- Co3Na3Ni11O28 (P1, #1): r²SCAN+rVV10 average volume per atom 11.4 Å3/atom
- B4PaV (Cmmm, #65): DFT (r2SCAN) ΔHf -0.78 eV per atom
- wolframite-type FeVO4 (P2/c): DFT (r2SCAN) maximum local magnetic moment 3.74 μ_B, μ_0M_s 0.00 T, energy of the lowest non-ferromagnetic order relative to the ferromagnetic state -49 meV per magnetic atom; vs expt.: FeVO4 (P-1): ordered moment 4.51 μB (for Fe, the largest of three sites, along the ellipse's major axis, at 2 K, by neutron diffraction)
- I3KSr (Cmcm, #63): r²SCAN+rVV10 ΔHf -1.85 eV per atom
- IrScY2 (P2_1/c, #14): DFT (PBE) density 6.82 g/cm^3, energy relative to competing phases 21 meV atom⁻¹, E_coh 5.53 eV per atom, total DOS at the Fermi energy 1.16 per eV per atom
- HfNi2Be3 (P6/mmm), no spin: DFT (PBE) rigidity modulus 84 GPa, E 215 GPa
- Sb (C2/c): DFT (PBE) density 6.58 g/cm^3, energy relative to competing phases 99 meV atom⁻¹, E_coh 2.60 eV per atom, total DOS at the Fermi energy 0.39 per eV per atom; vs expt.: Sb (R-3m): cohesive energy 264 kJ/mol (0 K); Sb (rhombic): density 6.62 g/cm³
- BeCr2O4 (Fd-3m): r²SCAN+U rigidity modulus 126 GPa, E 315 GPa